Calculated properties

We ran r²SCAN on the (0001) surface of Zr3N2 in R-3c (5.2 Å film) (remark: doubtful: it includes the strain energy of another functional's geometry) and found that its surface energy σ is 2.59 J/m^2.
When the (110) surface plane of cubic chromium (Cr) in Im-3m, cubic (d_slab = 6.0 Å) is calculated with GGA-PBE (remark: doubtful), the density of states N(E) averaged over approximately E_F ± 0.2 eV is 1.219 states/eV per atom.
We ran HSEsol on the (11-20) surface of ScY2AlO6 in P-6m2 (3.5 Å film) and found that its ionisation energy is 6.92 eV.
We ran rev-vdW-DF2 on monoclinic SnPtSe4 in P2/m, monoclinic and found that its density of states N(E) averaged over approximately E_F ± 0.4 eV is 0.167 states/eV per atom.
When the (110) surface of B2 AlNi in Pm-3m (16.4 Å film) is calculated with DFT-LDA, the work function Φ is 4.81 eV. When it is measured, the work function is 4.8 eV (single crystal, (110) face).
When monoclinic InGa2Al3P6 in Cm, monoclinic is calculated with PET-OMat-S+D3(BJ) (machine-learned potential), the compression modulus is 81 GPa.
When the (110) surface plane of tetragonal silicon diselenide (SiSe2) in I-42d, tetragonal (d_slab = 8.0 Å) is calculated with PBE0@PBE, the computed lowest direct band-gap energy E_dir is 3.570 eV.
When Zn incorporated on the Sc sublattice (site 2 of 2) in tetragonal CdSc2S4 in I-4, tetragonal (on 1 of 10 sublattice sites) is calculated with r²SCAN (remark: doubtful: it includes the strain energy of another functional's geometry), the substitutional energy is 4.54 eV.
When triclinic In2Ga4P3As3 in P1, triclinic is calculated with GGA-PBE (remark: doubtful: it includes the strain energy of another functional's geometry), the heat of formation is -0.31 eV atom⁻¹.
We ran GGA-PBEsol on the (100) surface plane of orthorhombic barium zinc oxysulfide (BaZnOS) in Cmcm, orthorhombic (d_slab = 3.9 Å) and found that its average nearest-neighbor distance is 2.145 Å, its film thickness (nucleus to nucleus) is 3.126 Å and its shortest interatomic distance d_min is 1.869 Å.
When P incorporated on the N sublattice (site 2 of 3) in rhombohedral ordered Hf0.2Ti0.8N in R-3m, rhombohedral (on 1 of 20 sublattice sites) is calculated with SevenNet-l3i5 (machine-learned potential), the substitutional energy is 2.80 eV.
When hexagonal LiMg7 (11-20) in P-6m2, hexagonal (d_slab = 7.9 Å) is calculated with MACE-MPA-0 (machine-learned potential), the surface energy σ is 0.68 J/m^2.
We ran rev-vdW-DF2 on the (100) surface plane of tetragonal cerium nickel borocarbide (CeNi2B2C) in I4/mmm, tetragonal (d_slab = 5.4 Å) and found that its net magnetization is 0.13 μB/atom.
We ran r²SCAN on an atomically thin sheet of monoclinic ordered SnS1.5Se0.5 in Cm, monoclinic (layer count 1) and found that its computed lowest direct band-gap energy E_dir is 1.443 eV.
We ran GGA-PBE on tetragonal MnCuZn2 (110) in P4/mmm, tetragonal (d_slab = 3.8 Å) and found that its net magnetization is 0.95 μB/atom.
We ran PBE+D3(BJ) on Sb incorporated on the Bi sublattice in hexagonal Cu2Bi2Al2S3Cl8 in P63/m, hexagonal (on 1 of 4 sublattice sites) and found that its a-axis length is 6.533 Å, its c-axis lattice parameter is 22.90 Å, its mean dopant-site bond length (CN = 3) is 2.607 Å and its relative change in volume per atom is -0.580 %.
When hexagonal Rh3Co2Ru7 in P-62m, hexagonal is calculated with SevenNet-0 (machine-learned potential), the compression modulus is 219 GPa.
When Ge incorporated on the Al sublattice in cubic aluminum nitride (AlN) in F-43m, cubic (on 1 of 27 sublattice sites) is calculated with GGA-PBE (remark: doubtful), the net spin magnetization integrated over the cell is 0.407 μB and the largest single-site spin moment (m_max) is 0.003 μB.
When zinc-blende silicon carbide (110) (d_slab = 14.0 Å, hydrogen termination) is calculated with GGA-PBE, the ionisation energy is 5.06 eV.
We ran optB88-vdW on monoclinic HfZrTaSe6 in Cm, monoclinic (remark: doubtful: it includes the strain energy of another functional's geometry) and found that its heat of formation is -1.21 eV atom⁻¹.
We ran MACE-MPA-0 (machine-learned potential) on rhombohedral ordered K2Se0.5Te0.5 in R-3m, rhombohedral and found that its V/N is 42.5 Å³/atom.
When As substituting for S (next to 3 Mo) in W3MoS2Se6 in P3m1 (1 in 6) is calculated with GGA-PBE (remark: doubtful), the computed maximum bandgap in the neighbourhood of the Fermi energy is 0.206 eV.
We ran GGA-PBE on monoclinic ordered In0.2Al0.8Sb in Cm, monoclinic and found that its computed maximum bandgap in the neighbourhood of the Fermi energy is 0.873 eV and its computed HOMO-LUMO gap is 0.873 eV.
We ran GGA-PBE on a neutral Al vacancy defect (next to 8 Al, 3 Nb and 1 Ti) in monoclinic TiNbAl6 in C2/m, monoclinic (periodic cell with 24 atoms) and found that its density of states N(E) averaged over approximately E_F ± 0.4 eV is 0.505 states/eV per atom.